CoF2 (P42/mnm), Fe substituting for Co, under -1.6% of biaxial strain in the (001) plane, 1 in 8
functional: DFT-PBEsol
substitution energy: -0.58 eV

Pd (palladium), (111) face, 13.4 Å thick layer
functional: DFT-PBEsol
work function: 5.39 eV
measured: work function 5.44 eV ((111) face)

Ti2NbN3 (#139), vanadium substitutional on Nb, 1 out of 5
functional: DFT-PBEsol
lattice constant a: 3.007 Å
lattice constant c: 12.74 Å
mean distance from the doped site to its 6 nearest neighbours: 2.092 Å
change in volume per atom: -1.500 %

ZnSiN2 (zinc silicon nitride) (#156), (11-20) face, 9.1 Å thick layer
functional: HSE06@PBE
electron affinity: 3.61 eV

YAuSn (#186), neutral Vac(Sn), calculated in a cell of 36 atoms
functional: DFT-r2SCAN
mean outward shift of the defect site's first shell of neighbours: -0.148 Å
largest shift of a host atom: 0.417 Å

Hf2SSe2Te (#156), Cl(S), x_Cl = 25%
functional: PBE+D3(BJ)
remark: doubtful
density of states within about 0.4 eV of the Fermi level: 0.269 states/eV per atom

delafossite silver indium oxide (#166), (11-20) face, 9.9 Å thick layer
functional: optB88-vdW
ionization potential: 5.31 eV

ZnGa2Se4 (I-4), In substituting for Zn, under +3% of biaxial strain in the (001) plane, 1 in 5
functional: DFT-HSE06
remark: doubtful
net spin moment of the cell: 1 μB

InTe (indium monotelluride) (#140)
functional: DFT-PBEsol
volume: 30.6 Å³ per atom
measured: InTe (Fm-3m): volume 29.22 Å³/atom (diffraction)

NbCo3 (#194), (10-10) face, 9.0 Å thick layer
functional: DFT-PBEsol
remark: doubtful: it includes the strain energy of another functional's geometry
surface energy: 3.11 J/m²

Zn5SeTe4 (I-4)
functional: DFT-PBEsol
energy of formation: -0.44 eV per atom

Ti3ZrO8 (P-42m)
functional: PBEsol+U
volume: 10.1 Å³ per atom

TiPdGe (P-62m), Sn substituting for Ge (next to 6 Pd and 3 Ti), 1 in 9
functional: PET-OMAD-S (machine-learned potential)
substitution energy: 0.80 eV

Ca3SiO (#74)
functional: DFT-PBEsol
volume: 20.2 Å³ per atom
measured: Ca3SiO (Pnma): volume 20.98 Å³/atom (diffraction)

PtPdNi2Si4 (Pm)
functional: DFT-r2SCAN
density of states within about 0.4 eV of the Fermi level: 0.302 states/eV per atom

WReS4 (Cm), sheet, 1 layer
functional: PBE+D3(BJ)
mean distance to the nearest neighbour: 2.395 Å
height between the outermost atoms: 3.308 Å
lattice constant a: 3.109 Å
lattice constant b: 5.494 Å

Be2YN2Br (#187), (11-20) face, 6.3 Å thick layer
functional: DFT-r2SCAN
remark: doubtful: the cells may differ in a second way, such as a distortion that only some of them made, so their differences needn't come from the stated change
electron affinity: 2.38 eV

Ni (nickel), Mn(Ni), 1 out of 27
functional: DFT-PBEsol
substitution energy: -0.34 eV

WMoSe4 (#8), two-dimensional structure, 1 layer thick
functional: vdW-DF-C09
electron affinity: 3.82 eV

anatase-type zirconia, (110) face, 5.7 Å thick layer
functional: DFT-PBE
ionization potential: 6.78 eV

FeRh (iron rhodium), (110)-oriented film, approximately 10 Å thick, with Mn on the outermost Fe sites
functional: revPBE
density of states within about 0.2 eV of the Fermi level: 0.945 states/eV per atom
spin polarisation near the Fermi level: -26.22 %
largest spin moment on one atom: 3.673 μB

Mn3CuN (R-3m)
functional: DFT-PBE
remark: not the ground state
density of states within about 0.4 eV of the Fermi level: 1.099 states/eV per atom
spin polarisation near the Fermi level: -7.47 %
largest spin moment on one atom: 1.549 μB
measured: Mn3CuN (tetragonal, P4/mmm): ordered moment 1.12 μB (for Mn, Mn III site, approximate)

LaSi2TaO8 (#119), neutral Vac(La), pure-element reservoirs, 48-atom supercell
functional: optB88-vdW
remark: doubtful: it includes the strain energy of another functional's geometry
defect formation energy: 14.42 eV

W2MoC3 (#187)
functional: LAK
density of states within about 0.4 eV of the Fermi level: 0.148 states/eV per atom